Calculated properties

Calculations on TiWCu (space group P4/nmm) with DFT (PBEsol) yield a density of states N(E) averaged over approximately EF ± 0.2 eV of 0.522 states/eV per atom, a GH of 90.63 GPa, a VRH-averaged elastic modulus E of 235.8 GPa, an elastic tensor component C11 of 318.4 GPa, an elastic tensor component C12 of 151.7 GPa and an elastic tensor component C13 of 130.9 GPa.

Calculations on Nb₃Zn₂ (space group I4/mmm) with MACE-MPA-0 (machine-learned potential) yield a formation energy of 0.02 eV/atom.

With BEEF-vdW, we obtain for HfZr₂Se₃Te₃ (space group Cm) a formation energy of -1.08 eV/atom.

Calculations on Sr₅CaSn₂O₂ (space group I4/mmm) with r2SCAN meta-GGA yield a frequency of the highest optical mode at Γ in the computed cell of 338.8 cm^-1 and an excess enthalpy over a mechanical mixture of Pm3̄m Ca₃SnO and Pm3̄m Sr₃SnO of 12.02 meV/atom.

Calculations on Cs₂CdSnCl₆ (space group Fm3̄m) with BEEF-vdW yield a formation energy of -1.64 eV/atom.

Calculations on Ba₂Bi₃ (space group Immm) ((001) biaxial strain, ε = -2%) with r2SCAN+D3(BJ) yield a V/N of 37.4 Å³/atom. As measured, unstrained Ba2Bi3 (Immm) has a volume of 38.43 Å³/atom (293 K, diffraction).

Calculations on Y₂CoNiIn₄ (space group Amm2) with r2SCAN meta-GGA yield a mean interatomic distance between cobalt and its 9 nearest neighbouring atoms of 2.805 Å.

Calculations on MgZn3Se4 (space group R3m) with optB88-vdW (remark: doubtful: it includes the strain energy of another functional's geometry) yield a formation energy of -0.85 eV/atom.